Simulation summary

- cubic cesium lead tribromide (Pm-3m): PET-OMAD-S+D3(BJ) (machine-learned potential) modulus of rigidity (Hill average) 8.51 GPa, E_VRH 22.78 GPa, C11 59.48 GPa, C12 5.55 GPa, C44 2.89 GPa, Poisson's ratio (Voigt–Reuss–Hill average) 0.339; vs experimental value: C44 2.45 GPa (at 420 K, by inelastic neutron scattering, on a single crystal); CsPbBr3 (Pnma): Young's modulus 15.8 GPa
- Fe1 O4 Y1 Zn1 (R3m): PET-OMat-S (machine-learned potential) modulus of rigidity (Hill average) 56.69 GPa, E_VRH 150.3 GPa, C11 221.2 GPa, C12 108.2 GPa, C13 109.3 GPa, C33 200.5 GPa